DFT results

intermetallic MoCuAl$_{2}$ (Cmmm), neutral interstitial N, supercell of 32 atoms; r²SCAN; density of states N(E) averaged over approximately E$_{F}$ ± 0.4 eV: 0.348 states/eV per atom
BiSbSe3 (Pmn21), sheet, 1 layer; r2SCAN+D3(BJ); cleavage energy: 0.5 J/m^2
intermetallic Ir$_{3}$Rh (I4/mmm), (100) facet, 5.7 Å thin film; HISS; work function Φ: 5.4 eV
SSeSn (C2/c), sheet, layer number N = 1; HSE06+D3; electron affinity χ: 4.9 eV
breyite (calcium metasilicate) (P-1), S incorporated on the O sublattice (site 1 of 9), 1/36 substitution; HSE; calculated maximum gap around the Fermi energy: 5.653 eV; calculated E$_{LUMO}$ − E$_{HOMO}$: 5.653 eV
Bi$_{2}$Sb$_{4}$SeTe$_{8}$ (Cm); HSEsol; average electron effective mass: 0.13 mₑ
Se$_{2}$TeY$_{2}$ (Immm), Sb incorporated on the Te sublattice, 1/7 substitution; r²SCAN; lattice constant a: 4.252 angstrom; b-axis lattice constant: 5.646 angstrom; c-axis length: 13.43 angstrom; doped-site bond distance d$_{avg}$, averaged over the 4 nearest neighbours: 3.107 angstrom; relative change in volume per atom: 0.028 %
hafnium titanium molybdenum nitride HfTi$_{4}$MoN$_{6}$ (C2/m); r2SCAN+rVV10; calculated band gap: 0.0 eV
Ag2CuIn4 (C2/m), (110) surface, 8.1 Å film; GGA-PBEsol; density of states N(E) averaged over approximately E$_{F}$ ± 0.2 eV: 0.483 states/eV per atom
GeSi$_{6}$Sn (Amm2), In incorporated on the Ge sublattice, 1/4 substitution; SOGGA (remark: doubtful); substitutional energy: 0.8 eV
2H-tungsten disulphide, sheet, 3-layer; r2SCAN+rVV10; electron affinity χ: 4.0 eV [experiment: WS2 (R3m): electron affinity 3.62 eV (film, 1 layer, inverse photoemission with UPS)]
thallium indium fluoride TlInF$_{3}$ (I4/mmm), (100) facet, 6.5 Å thin film; r²SCAN; electron affinity χ: 3.2 eV
H$_{3}$Li$_{2}$N$_{2}$Na (Pm); HSE; lattice constant a: 3.570 angstrom; b-axis lattice constant: 3.584 angstrom; c-axis length: 5.752 angstrom
intermetallic Co$_{3}$Al$_{4}$ (R-3m), (0001) facet, 19.2 Å thin film; WC; work function Φ: 4.5 eV
rutile hafnium dioxide, (001) facet, 6.4 Å thin film; r²SCAN; VBM depth below vacuum: 6.7 eV
SrMnPdAs2 (I-4m2), (100) surface, 4.2 Å film; r²SCAN; surface energy: 0.8 J/m^2
intermetallic LaScIn (P4/nmm), (100) facet, 9.4 Å thin film; MS-PBEl (remark: doubtful: the cells may differ in a second way, such as a distortion that only some of them made, so their differences needn't come from the stated change); density of states N(E) averaged over approximately E$_{F}$ ± 0.2 eV: 1.376 states/eV per atom
B2 PtAl (Pm-3m), (110) surface, 10.8 Å film; r²SCAN; work function Φ: 4.9 eV
Ba$_{4}$I$_{4}$Te (C2/m); GGA-PBEsol; ΔH$_{f}$: -1.8 eV atom⁻¹
La4SiAs2Se (P2/m), P substituting for Si, 25% P; HSE (remark: doubtful: the average over energy may be far from the value at the Fermi level itself, and can even change the other way); density of states N(E) averaged over approximately E$_{F}$ ± 0.4 eV: 0.159 states/eV per atom
intermetallic TaMo$_{8}$ (I4/mmm), (100) facet, 9.4 Å thin film; r²SCAN; surface energy: 3.6 J/m^2
intermetallic Ag$_{5}$Au$_{3}$CuSn$_{2}$ (Cm); r²SCAN; ρ$_{calc}$: 11.47 g/cm^3; average nearest-neighbor distance: 2.727 angstrom; lattice constant a: 14.53 angstrom; b-axis lattice constant: 4.420 angstrom; c-axis length: 6.457 angstrom; ∠(a, c) of the conventional cell: 90.64 deg
As$_{6}$Ga$_{5}$In$_{3}$P$_{2}$ (C2), neutral Ga antisite on the In site (next to 3 As and 1 P), supercell of 32 atoms; HSE; calculated maximum gap around the Fermi energy: 0.872 eV; calculated E$_{LUMO}$ − E$_{HOMO}$: 0.872 eV
Pt$_{2}$Se$_{3}$Te (P3m1), neutral Se antisite on the Pt site (site 3 of 4), supercell of 36 atoms; r2SCAN+D3(BJ); density of states N(E) averaged over approximately E$_{F}$ ± 0.4 eV: 0.268 states/eV per atom
palladium indium germanide Pd$_{5}$In$_{2}$Ge (Pbam), Si incorporated on the In sublattice, 1/8 substitution; r2SCAN+SOC; density of states N(E) averaged over approximately E$_{F}$ ± 0.4 eV: 0.349 states/eV per atom
intermetallic Sc$_{5}$IrIn$_{4}$ (P4/mmm); GGA-PBEsol; DOS spin polarization near E$_{F}$: 7.05 %; Voigt–Reuss–Hill shear modulus: 42.71 GPa; Hill-averaged Young's modulus: 109.5 GPa; elastic constant C$_{11}$: 120.4 GPa; elastic constant C$_{12}$: 57.02 GPa; elastic constant C$_{13}$: 70.78 GPa
RbAu3Si (R3), neutral Au vacancy, 35-atom cell, from the pure elements; PET-MAD-S 1.6+D3(BJ) (machine-learned potential); formation energy E$_{f}$: 0.2 eV
rubidium potassium rhodium chloride Rb$_{2}$KRhCl$_{6}$ (P-3m1), (11-20) facet, 10.5 Å thin film; HSE; average nearest-neighbor distance: 2.598 angstrom; film thickness t from the outermost nuclear positions: 10.33 angstrom; smallest interatomic separation: 2.343 angstrom
cesium platinum fluoride CsPtF$_{6}$ (R-3m); vdW-DF3-opt2; density of states N(E) averaged over approximately E$_{F}$ ± 0.2 eV: 1.652 states/eV per atom
CdPb$_{2}$SeTe$_{2}$ (P-3m1), neutral Cd antisite on the Pb site, supercell of 24 atoms; HSE; calculated maximum gap around the Fermi energy: 0.609 eV; calculated E$_{LUMO}$ − E$_{HOMO}$: 0.609 eV
intermetallic Au$_{2}$Cu$_{3}$ (Immm), (001) facet, 14.6 Å thin film; r²SCAN (remark: doubtful); work function Φ: 4.8 eV
GaIn$_{3}$P$_{2}$Sb$_{2}$ (R3m), (11-20) facet, 8.6 Å thin film; PET-MAD-S 1.6 (machine-learned potential); surface energy: 0.5 J/m^2